Compound & Symmetry & Functional & Result & measured \\
\hline
AlB2-type TiB$_2$ & - & PBE & electronic density of states near the Fermi level (within about 0.2 eV) 0.130 states/eV per atom; G$_H$ 258.0 GPa; Hill Young's modulus E$_H$ 577.7 GPa; elastic constant C$_{11}$ 652.0 GPa; elastic constant C$_{12}$ 68.43 GPa; elastic constant C$_{13}$ 101.4 GPa & shear modulus 230 GPa (300 K), Young's modulus 550 GPa (C32), C11 654.4 GPa (single crystal, 300 K), C12 48 GPa (single crystal, dynamic resonance), C13 101 GPa (hexagonal) \\
FeCu & R-3m & PW91 & electronic density of states near the Fermi level (within about 0.2 eV) 0.885 states/eV per atom; average Fermi velocity 3.698 10⁵ m/s; spin polarization near E$_F$ -40.35 %; largest on-site spin moment 2.297 Bohr magnetons & Fe0.5Cu0.5 (alloy, Fm-3m): ordered moment 2.35 μB (for Fe, low-temperature saturation magnetization) \\
ZrSiC$_2$ & No. 186 & PBE & formation enthalpy -0.01 eV/atom & - \\
HfPtS$_2$Se$_2$ & No. 10 & PBE+D3(BJ) & softest optical mode frequency at q = 0 (negative if unstable) -89.63 1/cm & - \\